Calculated properties

crystal	symmetry	measured	functional	remark	result
Ca2AgGeSi2	Fmmm	-	DFT (r2SCAN)	-	(ρλ)_max (worst transport axis) 98.8 ×10⁻¹⁶ Ω m²
LiIn5Cl6	C2/m	-	r²SCAN+rVV10	-	calculated Eg^dir 0.99 eV
Ca8AuZn2	Cm	-	DFT (r2SCAN)	-	principal EFG component Vzz at the Zn site -2.03 ×10²¹ V/m²; Zn quadrupolar asymmetry parameter ηQ 0.36; magnitude of the Zn quadrupole coupling constant 5.99 MHz; position of the highest-frequency peak in the zinc NQR spectrum 1.75 MHz
La3Pd4Al4	I-43m	-	DFT (r2SCAN)	-	volume per atom 22 Å3/atom
Y2NbRh5Zn2	P4/mbm	-	DFT (r2SCAN)	-	ΔEf -0.7 eV atom⁻¹
ZrS3	P21/m	band gap = 1.91 eV	GW (G0W0@r²SCAN)	-	calculated E_gap 2.3 eV
La3CuAl	C2/m	-	DFT (r2SCAN)	metallic, and in good metals electrons carry most of the heat	Pugh's ratio B/G 2.58; vl 3.18 km s⁻¹; transverse wave speed cT 1.61 km s⁻¹; Debye sound velocity vD 1.80 km s⁻¹; Debye temperature 176 K; κL,min 0.38 W m⁻¹ K⁻¹
Rb4IrO6	R-3c	-	DFT (r2SCAN)	-	minimum iridium–oxygen bond distance d_min 1.88 angstrom; minimum rubidium–oxygen bond distance d_min 2.74 angstrom
Rb3Pb2Br5Cl2	I4/mmm	-	r²SCAN+rVV10 shifted to the HSE06 gap	-	no(589 nm) 2.11; refractive index for 589 nm light polarised parallel to the c-axis 1.92
Ba3Cu2Sn4	C2/m	-	DFT (r2SCAN)	-	λ_dip (reflectance) 540 nm; R_min at the reflectivity dip 35 %
MgGaAlTeSe3	P1	-	r²SCAN+SOC	-	hole-band spin splitting 7 meV; α (VB spin splitting) 0.12 eV Å; conduction band spin-splitting energy 0.00 meV; spin-splitting coefficient αCB 0.14 eV Å
Sr2Pt2Sn	C2/c	-	DFT (r2SCAN)	-	Bader partial charge averaged over Sr sites 1.36 e; Bader partial charge averaged over Pt sites -1.30 e; Bader partial charge averaged over Sn sites -0.12 e